First-principles data

| formula | space group | system | method | average volume per atom [Å^3/atom] | observed |
|---|---|---|---|---|---|
| ZnAl2GeO6 | P-6m2 | 4.5 GPa | rev-vdW-DF2 | 10 | - |
| WMo2Si6 | C222 | - | PET-OMat-S (machine-learned potential) | 14 | - |
| CoVO4 | Cmmm | +0.5% biaxial strain in the (010) plane | PBEsol | 9 | - |
| bixbyite V2O3 | - | - | PET-OMat-S (machine-learned potential) | 11 | V2O3 (R-3c): volume 9.88 Å³/atom (diffraction) |
| γ-Ge3N4 | - | ε_[110] = +2%, uniaxial | PBE | 10 | - |
| θ-TaN | P-6m2 | - | LAK | 11 | volume 10.78 Å³/atom (diffraction) |
| ordered Cd0.2Zn0.8S0.8Te0.1Se0.1 | Pm | ε_[100] = +1.5%, uniaxial | PET-OMat-S (machine-learned potential) | 23 | - |
| ordered GaP0.25As0.25Sb0.5 | Pm | - | PBE | 26 | - |
| TiGeSi2O8 | Immm | - | rigid-ion Morse (force field) | 9 | - |
| TaNb2SbO10 | Pm | - | MACE-MPA-0 (machine-learned potential) | 14 | - |
| GeSc2Se2Te2 | Imm2 | ε_[001] = -1%, uniaxial | PBE | 27 | - |
| Sr2MgReS6 | Fm-3m | relaxed from Fm-3m | MACE-MPA-0 (machine-learned potential) | 22 | - |